Calculated properties

[GGA-PBEsol] Sc₄BiTe₃ (Pmm2, No. 25): N(E) within ~0.4 eV of E_F = 0.658 states/eV per atom
[r²SCAN] Zn₃Ga₃Al (R3̄, No. 148), neutral point defect v_{Al}, 28-atom cell: N(E) within ~0.4 eV of E_F = 0.291 states/eV per atom
[GGA-PBEsol] Nb4SiC2P (P-6m2), Sn substituting for Si, 1 in 4: N(E) within ~0.4 eV of E_F = 0.401 states/eV per atom
[r2SCAN+D3(BJ)-ATM] ordered TiIn₀.₅Ga₀.₅ (P4/mmm, No. 123), neutral point defect Oᵢ, 32-atom cell: N(E) within ~0.4 eV of E_F = 0.648 states/eV per atom
[r2SCAN+rVV10] TiAu₂ (I4/mmm, No. 139): N(E) within ~0.4 eV of E_F = 0.498 states/eV per atom, spin polarization near the Fermi level = 42.38 %, largest local spin magnetic moment μ_spin = 0.466 μB
[HSE] ScTaFe₄ (F4̄3m, No. 216), neutral point defect v_{Sc}, 24-atom cell: N(E) within ~0.4 eV of E_F = 0.369 states/eV per atom, spin polarization near the Fermi level = 3.78 %, total spin moment m_s of the cell = 29.64 μB, largest local spin magnetic moment μ_spin = 2.869 μB
[GGA-PBEsol] MnCo₂Sn (Fm3̄m, No. 225), point defect Pb_{Sn}, 1 in 8: N(E) within ~0.4 eV of E_F = 0.460 states/eV per atom, spin polarization near the Fermi level = 46.07 %, total spin moment m_s of the cell = 40.21 μB, largest local spin magnetic moment μ_spin = 3.176 μB
[rev-vdW-DF2] La₂Pt₃NiSi₄ (C222, No. 21), point defect Ge_{Si} (site 2 of 3), 1 in 12: N(E) within ~0.4 eV of E_F = 0.532 states/eV per atom
[r²SCAN] Sc6ZrS8 (Fm-3m), neutral S vacancy (5-fold site), 30-atom cell: N(E) within ~0.4 eV of E_F = 0.476 states/eV per atom
[r²SCAN] SrPtGa (P6̄m2, No. 187), neutral point defect Cᵢ, 24-atom cell: N(E) within ~0.4 eV of E_F = 0.588 states/eV per atom
[HSE] LiFePb₂O₆ (R3, No. 146), neutral point defect v_{Li}, 40-atom cell: N(E) within ~0.4 eV of E_F = 0.082 states/eV per atom, spin polarization near the Fermi level = -8.33 %, total spin moment m_s of the cell = 5.942 μB, largest local spin magnetic moment μ_spin = 1.758 μB
[rVV10+SOC] U4Re7Si6 (Im-3m), Zn substituting for Si, 1 in 12: N(E) within ~0.4 eV of E_F = 0.953 states/eV per atom
[HSE] Sc2ZrCo3 (P4/mmm), Hf substituting for Sc, 1 in 8: N(E) within ~0.4 eV of E_F = 0.379 states/eV per atom, spin polarization near the Fermi level = 20.20 %, total spin moment m_s of the cell = 6.238 μB, largest local spin magnetic moment μ_spin = 1.594 μB
[GGA-PBEsol] SrMg4AgZn2 (R-3m): N(E) within ~0.4 eV of E_F = 0.427 states/eV per atom
[HISS] K2NiF4-type Sr₂RuO₄, point defect Cl_{O} (next to 2 Ru), 5% Cl (remark: doubtful: the cell isn't fully relaxed): N(E) within ~0.4 eV of E_F = 0.086 states/eV per atom
[r2SCAN+D3(BJ)-ATM] PtIn₂ (Fm3̄m, No. 225): N(E) within ~0.4 eV of E_F = 0.364 states/eV per atom
[r2SCAN+SOC] Nb3Mo5 (Im-3m), neutral Mo-on-Nb antisite, 32-atom cell: N(E) within ~0.4 eV of E_F = 0.538 states/eV per atom
[rev-vdW-DF2] ordered HfS₀.₂₅Se₀.₇₅Te (Pm, No. 6), neutral point defect v_{Hf} (site 2 of 4), 24-atom cell (remark: doubtful: the cell, or its vacuum, may be too small for this result): N(E) within ~0.4 eV of E_F = 0.353 states/eV per atom
[GGA-PBEsol] MgSc3Ru2Ir2Zn4 (Cm): N(E) within ~0.4 eV of E_F = 0.468 states/eV per atom, ΔE_mix vs. Amm2 Mg₂RuIrZn₂ and Amm2 Sc₂RuIrZn₂ = -26.92 meV per atom
[optB88-vdW] Mn₃Pt (Pm3̄m, No. 221): N(E) within ~0.4 eV of E_F = 1.353 states/eV per atom, spin polarization near the Fermi level = 9.19 %, largest local spin magnetic moment μ_spin = 0.520 μB [experimental value: ordered moment = 3 μB (for Mn, give or take 0.3, at 77 K, by neutron diffraction, on a powder)]
[HSE12s] HfTaN₂ (P3̄m1, No. 164), point defect Zr_{Hf}, 1 in 9: N(E) within ~0.4 eV of E_F = 0.348 states/eV per atom
[r2SCAN-L] SrLaIr4Ge4 (P4/mmm): N(E) within ~0.4 eV of E_F = 0.379 states/eV per atom
[rev-vdW-DF2] 1T-HfTe2 (P-3m1), Br substituting for Te, 1 in 18: N(E) within ~0.4 eV of E_F = 0.292 states/eV per atom
[GGA-PBEsol] Ni5Sb2 (P-1), Bi substituting for Sb (10-fold site), 1 in 8: N(E) within ~0.4 eV of E_F = 0.768 states/eV per atom
[LDA+U] Cu3ZnTe4 (P-43m), neutral O interstitial, 32-atom cell: N(E) within ~0.4 eV of E_F = 0.542 states/eV per atom
[r²SCAN] VPt₂S₄Te₂ (P1̄, No. 2): N(E) within ~0.4 eV of E_F = 0.349 states/eV per atom, spin polarization near the Fermi level = 49.48 %, largest local spin magnetic moment μ_spin = 1.610 μB
[BEEF-vdW] ZnNbF₆ (P312, No. 149), neutral point defect Arᵢ, 24-atom cell: N(E) within ~0.4 eV of E_F = 0.632 states/eV per atom
[HSE] Ca₈As₅Se (I4̄, No. 82): N(E) within ~0.4 eV of E_F = 0.422 states/eV per atom
[GGA-PBEsol] SrAuAl₄Ge₂ (R3̄m, No. 166): N(E) within ~0.4 eV of E_F = 0.201 states/eV per atom
[HISS] ScZrN₂ (R3̄m, No. 166): N(E) within ~0.4 eV of E_F = 0.177 states/eV per atom
[HSE] La₄PoTe₃ (Pm3̄m, No. 221), neutral point defect v_{La} (next to 6 Te), 32-atom cell: N(E) within ~0.4 eV of E_F = 0.529 states/eV per atom
[r²SCAN] TiGa₆ (P6₃/mmc, No. 194), neutral point defect Ti_{Ga} (site 1 of 2), 28-atom cell (remark: doubtful: the average over energy may be far from the value at the Fermi level itself, and can even change the other way): N(E) within ~0.4 eV of E_F = 0.382 states/eV per atom